Computed values

Compound, Symmetry, Method, Result, observed
calcium chromium arsenide CaCrAs2, No. 166, r2SCAN, "plasma energy ħω_p 3.23 eV; rms band velocity at the Fermi level 4.59 ×10⁵ m/s; ρ·λ 22.4 ×10⁻¹⁶ Ω m²; ω_p,min 1.36 eV; largest principal value of ω_p 3.84 eV; figure of merit ρλ along the optimal transport axis 15.9 ×10⁻¹⁶ Ω m²", -
Cs2InSbI6, No. 148, r2SCAN+rVV10, number of 5p electrons per cesium atom in filled states 6.0; occupied Cs 5p band centre relative to E_F -9.76 eV; number of 5s electrons per indium atom in filled states 1.7; occupied In 5s band centre relative to E_F -4.52 eV; number of 5p electrons per indium atom in filled states 1.3; number of 5s electrons per antimony atom in filled states 1.9, -
Na3Ce3ThS8, R-3m, r2SCAN+rVV10, net magnetization 0.07 Bohr magnetons per atom, -
C11H18N4O2S2, No. 2, r2SCAN+rVV10, distance to the convex hull 284 meV per atom; E_coh 4.36 eV/atom; mass density 1.55 g/cc, -
TlCm3O6, No. 36, r2SCAN, net magnetisation 0.00 μB per formula unit, -
K4B10O15(OH)4, No. 15, r2SCAN, average volume per atom 11.0 Å³/atom, "volume 11.06 Å³/atom (293 K, diffraction)"
zirconium tin antimonide Zr5Sn3Sb, No. 193, r2SCAN, interband imaginary permittivity ε″ at 3 eV 16; interband imaginary permittivity ε″ at 5 eV 11, -
zirconium selenide ZrSe2, No. 87, r2SCAN+rVV10, electron density-of-states effective mass 2.7 mₑ; effective density of states in the conduction band at room temperature 1.1e+20 per cm³; energy separation to the next conduction band 0.00 eV; m_h* 0.53 mₑ; effective hole mass for density of states calculations 1.3 mₑ; effective DOS N_v (T = 300 K) 3.6e+19 per cm³, -